## Hf9Re4O3 in P63/mmc
r2SCAN+rVV10 results
atomic volume: 16 Å³ per atom

## MgZrZn2 in P4/mmm
r2SCAN+rVV10 results
atomic volume: 18 Å³ per atom

## ordered TaTe0.5S1.5 in P3m1
r2SCAN meta-GGA results
atomic volume: 22 Å³ per atom

## Ba3CoN3 in P63/m, no spin
r2SCAN meta-GGA results
atomic volume: 22 Å³ per atom

## Sc2TeS2 in Fddd
r2SCAN meta-GGA results
atomic volume: 24 Å³ per atom

## Pd2Se3 in Pmmn
r2SCAN+rVV10 results
atomic volume: 23 Å³ per atom

## TaNiP in Pnma
r2SCAN meta-GGA results
atomic volume: 13 Å³ per atom

## CuScSnS3 in Pnma
r2SCAN+rVV10 results
atomic volume: 19 Å³ per atom

## CsBiTe2 in R-3m
r2SCAN+rVV10 results
atomic volume: 40 Å³ per atom

## LaGeSbO6 in P312
r2SCAN meta-GGA results
atomic volume: 13 Å³ per atom

## D022 HfAl3
r2SCAN+rVV10 results
atomic volume: 17 Å³ per atom

## Ba2Sr(PO4)2 in R-3m
r2SCAN meta-GGA results
atomic volume: 14 Å³ per atom

## CaPd4Si2 in P42/mnm
r2SCAN meta-GGA results
atomic volume: 16 Å³ per atom

## Cu8Ga7MoO16 in P1
r2SCAN meta-GGA results
atomic volume: 12 Å³ per atom

## ZnInSiAs3 in Cm
r2SCAN+rVV10 results
atomic volume: 23 Å³ per atom

## Sr16Zn7SnP16 in P1
HSEsol results
atomic volume: 25 Å³ per atom

## ZnIn2SnO6 in R3
r2SCAN+rVV10 results
atomic volume: 12 Å³ per atom

## Ge3F8 in P21/c
r2SCAN+rVV10 results
atomic volume: 13 Å³ per atom

## Be35RhO36 in P3m1
r2SCAN meta-GGA results
atomic volume: 7 Å³ per atom

## AgMg2GaTe4 in I-42m
HSEsol results
atomic volume: 31 Å³ per atom

## RuTeSe in P213
r2SCAN meta-GGA results
atomic volume: 20 Å³ per atom

## NbSe5 in P-1, no spin
r2SCAN+rVV10 results
atomic volume: 26 Å³ per atom

## CaAsP2 in P-1
HSE06 hybrid DFT results
atomic volume: 21 Å³ per atom

## Co16InSi15 in Fm-3m
r2SCAN meta-GGA results
atomic volume: 11 Å³ per atom

## α-ZnP2O6
HSE06 hybrid DFT results
atomic volume: 12 Å³ per atom
experiment: volume 11.31 Å³/atom (diffraction)

## Pb2TmSbO6 in R-3
HSE06 hybrid DFT results
atomic volume: 14 Å³ per atom

## InTi7Si8O28 in C2
r2SCAN+U results
atomic volume: 11 Å³ per atom

## RbBiO2 in C2/c
HSE06+D3 results
atomic volume: 20 Å³ per atom

## Li2BaGa3 in Cmcm
r2SCAN meta-GGA results
atomic volume: 21 Å³ per atom

## Co3Ni13 in Amm2
r2SCAN meta-GGA results
atomic volume: 11 Å³ per atom

## La2Sb in I4/mmm
r2SCAN meta-GGA results
atomic volume: 33 Å³ per atom
experiment: volume 32.32 Å³/atom (diffraction)

## Ba5Al6O14 in Cmc21
HSE06 hybrid DFT results
atomic volume: 15 Å³ per atom